Computed values

crystal; space group; case; experiment; method; result
KCu3SSe; P3m1; -; -; r²SCAN; average electron effective mass 0.38 mₑ
Li10N3Br; P-6m2; (0001) plane strained biaxially by +2%, remaining dimensions unchanged; -; PBEsol+D3(BJ); "energy relative to the unstrained structure 3.563 meV/atom; mean in-plane stress (negative in compression) 2.416 GPa"
8H-SiC; P63mc; -3% uniaxial strain along [1-100]; -; r²SCAN; mean lateral strain ε_lat 0.452 %
body-centered cubic K; -; (001) plane strained biaxially by +2%, remaining dimensions unchanged; -; GGA-PBEsol; "resistivity–mean free path product in the basal plane 22.34 10⁻¹⁶ Ω m²; ρ × λ parallel to the c axis 22.41 10⁻¹⁶ Ω m²; energy relative to the unstrained structure 1.396 meV/atom; mean in-plane stress (negative in compression) 0.145 GPa"
SrAg5; F-43m; -; SrAg5 (P6/mmm): volume 21.29 Å³/atom (diffraction); PET-OMat-S (machine-learned potential); average volume per atom 21.5 Å^3/atom
AlNbO4; F-43m; -; -; r²SCAN; average electron effective mass 2.38 mₑ
ZrPtO4; I4_1md; -; -; vdW-DF-C09; harmonic average of the effective mass of holes over crystal directions 1.485 mₑ
Zr2Ti2CoIrSi4; C222; -; -; MACE-MPA-0 (machine-learned potential); "G_VRH 67.97 GPa; Hill-averaged Young's modulus 178.8 GPa; Poisson's ratio (Hill) 0.315; longitudinal wave speed cL in a polycrystal 6.044 km s⁻¹; transverse wave speed cT in a polycrystalline solid 3.139 km s⁻¹; Debye temperature from elastic constants 420.0 K"